Calculated properties

cubic RuSe2 (at 4.5 gigapascals) was studied in PBEsol, where its bulk elastic modulus equals 183 GPa.

Within PBEsol, wurtzite InP in P63mc, no. 186 is found to have a bulk elastic modulus of 66 GPa. In the lab, InP (F-43m) shows a bulk modulus of 72.5 GPa.

tetragonal YScIn2N4 in I-4m2, no. 119 was studied in PET-OMat-S (machine-learned potential), where its bulk elastic modulus equals 160 GPa.

cubic MgNiAs in F-43m, no. 216 was studied in PET-OMAD-S (machine-learned potential), where its bulk elastic modulus equals 105 GPa.

Within MACE-MPA-0 (machine-learned potential), antiperovskite La3AlN is found to have a bulk elastic modulus of 64 GPa.

Within PBEsol, TaWTi2 in F-43m is found to have a bulk elastic modulus of 182 GPa.

tetragonal Ta2Si in I4/mcm, no. 140 was studied in PET-OMAD-S (machine-learned potential), where its bulk elastic modulus equals 192 GPa.

Within PBEsol, tetragonal Sc2CuAu in P4/mmm, no. 123 is found to have a bulk elastic modulus of 109 GPa.

antifluorite Rb2S in Fm-3m, no. 225 was studied in PBE, where its bulk elastic modulus equals 16 GPa.

stishovite (SiO2) in P42/mnm was studied in PET-OMAD-S (machine-learned potential), where its bulk elastic modulus equals 281 GPa. When it is measured, the bulk modulus is 300 GPa (polycrystal, ultrasonic velocities and Archimedes density).

Within PET-OMAD-S (machine-learned potential), rhombohedral Ti2VB6 in R-3m, no. 166 is found to have a bulk elastic modulus of 249 GPa.

Within PBEsol, TiTaWAl5 in P4/mmm is found to have a bulk elastic modulus of 141 GPa.

Within PBE, cubic Pd2Si in Fm-3m, no. 225 is found to have a bulk elastic modulus of 155 GPa.

Ag3Pt in Pm-3m was studied in PBEsol, where its bulk elastic modulus equals 153 GPa.

cubic HfPdSi in F-43m, no. 216 was studied in PBEsol, where its bulk elastic modulus equals 160 GPa.

L12 Pd3Au in Pm-3m was studied in PBEsol, where its bulk elastic modulus equals 197 GPa.

Within PET-OMAD-S (machine-learned potential), Sr2ZnN2 in I4/mmm is found to have a bulk elastic modulus of 70 GPa.

delafossite AgInO2 (biaxial ε∥ = +1%, (0001) plane) was studied in PBEsol, where its bulk elastic modulus equals 119 GPa.

Within PET-OMAD-S (machine-learned potential), rhombohedral CdGeN2 in R-3m, no. 166 is found to have a bulk elastic modulus of 183 GPa.

Within PBEsol, tetragonal MgZnSe2 in P-4m2, no. 115 is found to have a bulk elastic modulus of 56 GPa.

TiAu2Al in Fm-3m was studied in PBEsol, where its bulk elastic modulus equals 157 GPa.

wurtzite AgBr in P63mc, no. 186 was studied in PBEsol, where its bulk elastic modulus equals 37 GPa. In the lab, AgBr (phase not stated) shows a bulk modulus of 40.8 GPa (293 K, cubic, from single-crystal elastic constants).

Within PBEsol, monoclinic CaMg2C3N6 in C2/m, no. 12 is found to have a bulk elastic modulus of 93 GPa.

LiCu2Al in Fm-3m (on the lattice of LiAg2Al) was studied in PBEsol, where its bulk elastic modulus equals 32 GPa.